rutile ZnF2 in P42/mnm
functional: DFT-HSE06
calculated direct gap E_g,dir: 5.977 eV
experiment: band gap = 7.0 eV

Pb2ZrSnO6 in Fm-3m, No. 225, at 7.5 GPa
functional: HSE06@PBE
calculated direct gap E_g,dir: 3.668 eV

Ga3AlO6 in Cm, +1.2% uniaxial strain along [100]
functional: HSE06@PBE
calculated direct gap E_g,dir: 4.479 eV
experiment: Al0.5Ga1.5O3 (alloy, monoclinic beta, C2/m): band gap = 5.15 eV (film, XPS energy loss onset)

Cu3TeS3Cl in R3m, No. 160, +1.6% biaxial strain in the (0001) plane
functional: DFT-HSE06
calculated direct gap E_g,dir: 1.809 eV

tungsten disulfide in P63/mmc, No. 194, +2% uniaxial strain along [11-20], other dimensions held
functional: PBE+D3(BJ)
calculated direct gap E_g,dir: 1.699 eV
experiment: unstrained WS2 (P63/mmc): smallest direct gap = 1.97 eV (spectroscopic ellipsometry)

AsTaO4 in Pmn21, No. 31
functional: PBE0@PBE
calculated direct gap E_g,dir: 4.187 eV

In4TeSe2S in P3m1
functional: HSE06@PBE
calculated direct gap E_g,dir: 0.609 eV

LaAgSeTe in R3m, No. 160, at 4 GPa
functional: DFT (LDA)
remark: doubtful: the cells may differ in a second way, such as a distortion that only some of them made, so their differences needn't come from the stated change
calculated direct gap E_g,dir: 1.228 eV

Ca3ZrTi2O9 in P4/mmm, No. 123
functional: PBE0
calculated direct gap E_g,dir: 4.154 eV

orthorhombic silicon diphosphide in Pbam, No. 55, +3% shear strain between [010] and [001]
functional: HSE06@PBE
calculated direct gap E_g,dir: 1.844 eV
experiment: unstrained SiP2 (Pbam): optical gap = 1.89 eV (300 K, optical absorption)

ordered In0.5Ga0.5As0.5Sb0.5 in P3m1, No. 156
functional: B3LYP
calculated direct gap E_g,dir: 0.530 eV

Ta2O5 in I4/mmm, at 10 GPa
functional: SCAN
calculated direct gap E_g,dir: 2.253 eV
experiment: Ta2O5 (Amm2) at ambient pressure: band gap = 4.0 eV (powder, diffuse reflectance)

Sn2PbSi5 in Pm, on the lattice of Sn2GeSi5
functional: DFT-r2SCAN
remark: doubtful: the gap is so narrow that the bands may be crossed or inverted
calculated direct gap E_g,dir: 0.219 eV

HfSSe in P3m1, No. 156
functional: PBE0
calculated direct gap E_g,dir: 3.171 eV

ordered ZnS0.5Se0.5 in R3m, No. 160
functional: DFT (LDA)
calculated direct gap E_g,dir: 1.343 eV

ordered Cd0.5Zn0.5SnO3 in R3, No. 146
functional: PBE0@PBE
calculated direct gap E_g,dir: 3.450 eV

Pb3F5Cl in Cmc21, No. 36, at 4.5 GPa
functional: PBE0@PBE
calculated direct gap E_g,dir: 5.859 eV

SrCaTiO4 in I4mm, No. 107
functional: DFT-PBE
calculated direct gap E_g,dir: 2.169 eV

Li4TaBiNb2O12 in R3, +3% uniaxial strain along [0001], other dimensions held
functional: DFT-PBEsol
calculated direct gap E_g,dir: 1.920 eV

boron nitride in Fmm2, No. 42, -3.6% biaxial strain in the (010) plane
functional: DFT (LDA)
calculated direct gap E_g,dir: 4.720 eV
experiment: BN (hexagonal layered, P63/mmc): smallest direct gap = 6.36 eV (film, 300 K, photocurrent excitation spectroscopy)

BeCd3S2Se2 in P3m1, +1% biaxial strain in the (11-20) plane, other dimensions held
functional: HSE06@PBE
calculated direct gap E_g,dir: 1.701 eV

Ag2PbGeTe4 in Ama2, No. 40
functional: HSE06@PBE
calculated direct gap E_g,dir: 1.032 eV

Na3H6PO7 in R3, No. 146
functional: PBE0
calculated direct gap E_g,dir: 7.246 eV

SrPbY4O8 in Amm2, No. 38
functional: DFT-HSE06
calculated direct gap E_g,dir: 4.335 eV